Calculated properties

According to DFT (PBEsol), alpha-LiFeO2-type LiInO$_2$ (under an applied pressure of 20 GPa) has a lowest optical phonon at the zone centre (negative if imaginary) of 148.2 cm⁻¹, a mean electronic relative permittivity of 4.311, a long-wavelength refractive index (mean over directions) of 2.076 and a birefringence (extraordinary less ordinary index) of -0.048.
According to TPSS, Ni$_2$PAsSe$_6$ in Cm, monoclinic (remark: doubtful: it includes the strain energy of another functional's geometry) has a formation energy of -0.11 eV per atom.
According to rev-vdW-DF2, Sn2SSe in Pmn21 (+2% biaxial strain in the (010) plane, other dimensions held) has an energy relative to the unstrained cell of 4.894 meV/atom and a mean in-plane stress, positive in tension of 1.581 GPa.
According to r²SCAN+rVV10, MnWB2 in Amm2 has a theoretical band gap of 0.00 eV.
At the RPBE level, ordered Ge$_{0.5}$Si$_{2.5}$N$_4$ in R$\bar{3}$m, rhombohedral (-2% (0001) biaxial strain) shows a theoretical band gap of 2.71 eV.
According to r2SCAN meta-GGA, LaFe$_3$Sn$_2$ in P6/mmm, hexagonal (+1.6% (0001) biaxial strain) has a density of states within about 0.2 eV of the Fermi level of 0.688 states/eV per atom, a spin polarisation near the Fermi level of -5.92 % and a largest spin moment on one atom of 2.813 μB.
At the PET-MAD-S 1.6 (machine-learned potential) level, TaNbN2 in P-6m2 (P-6m2 order with 62% unlike pairs) shows an energy relative to the P-6m2 order with 25% unlike pairs of -2.301 meV/atom.
At the MACE-MPA-0 (machine-learned potential) level, Ga4Al3As7 in Cm (-2.4% biaxial strain in the (100) plane) shows a volume of 22.8 Å³ per atom.
At the r2SCAN meta-GGA level, Y$_2$NBr$_3$ in Ibam, orthorhombic (under an applied pressure of 3 GPa) shows a hole mass (harmonic mean over directions) of 0.662 m_e.
At the PW91 level, Ti2O3 in R-3c (on the lattice of V2O3) shows a density of states within about 0.2 eV of the Fermi level of 0.510 states/eV per atom.
According to EAM (force field), Ag in Fm-3m has a bulk modulus of 104 GPa. Measurements on Ag (Fm-3m) find a bulk modulus of 101 GPa.
At the PBE+U level, LiPtNiF$_6$ in P4$_2$nm, tetragonal shows a magnetic moment of 0.11 μB per atom.
At the DFT (PBE) level, ZrNbCN in P4/mmm (+3.6% biaxial strain in the (001) plane, other dimensions held) shows a density of states within about 0.2 eV of the Fermi level of 0.386 states/eV per atom and a mean Fermi velocity of 7.488 10⁵ m/s.
At the MACE-MPA-0 (machine-learned potential) level, NaAgGeO$_3$ in Pmm2, orthorhombic (remark: without LO-TO splitting) shows a highest zone-center phonon of 801 cm⁻¹.
At the DFT (PBEsol) level, BaSrZrSnO6 in Pmmm shows a volume of 14.1 Å³ per atom.
According to DFT (PBEsol), TiZrGe in Cmcm, orthorhombic has a transverse speed of sound in a polycrystal of 3.186 km/s and an elastic Debye temperature of 404.5 K.
At the DFT (PBE) level, a freestanding sheet of BiSbI$_6$ (ε = +2% along the shortest lattice translation, zero transverse strain) shows a theoretical smallest direct gap of 2.418 eV.
According to DFT (PBE), Hf3Si3N8 in C2 (on the lattice of Si3Ge3N8) has a theoretical band gap of 1.37 eV.
At the DFT (PBE) level, rutile MoO$_2$ in P4$_2$/mnm, tetragonal (-3% uniaxial strain parallel to [110]) shows a magnetic moment of 0.66 μB per atom.
According to DFT (PBE), TiN in Fm$\bar{3}$m, cubic (lattice parameters set to ZrN values) has a mean distance to the nearest neighbour of 2.297 Å and a mean distance from the Ti site to its 6 nearest neighbours of 2.297 Å.
At the DFT (PBE) level, InGaZnO$_4$ in R3m, rhombohedral (+2% (0001) biaxial strain) shows a strain normal to the (0001) plane of -1.909 %.
According to PET-MAD-S 1.6 (machine-learned potential), YGaN$_2$ in P4/mmm, tetragonal (remark: without LO-TO splitting) has a highest zone-center phonon of 559 cm⁻¹.
At the DFT (PBE) level, CaNi$_4$O$_8$ in R$\bar{3}$m, rhombohedral (-2.4% (0001) biaxial strain) shows a largest spin moment on one atom of 1.197 μB, an energy relative to the unstrained cell of 13.36 meV/atom and a mean in-plane stress, positive in tension of -6.992 GPa.
At the DFT (PBE) level, ZrAs$_2$ in Pnma, orthorhombic shows a volume of 19.4 Å³ per atom. Experimentally, ZrAs2 (Pnma) has a volume of 18.87 Å³/atom (diffraction).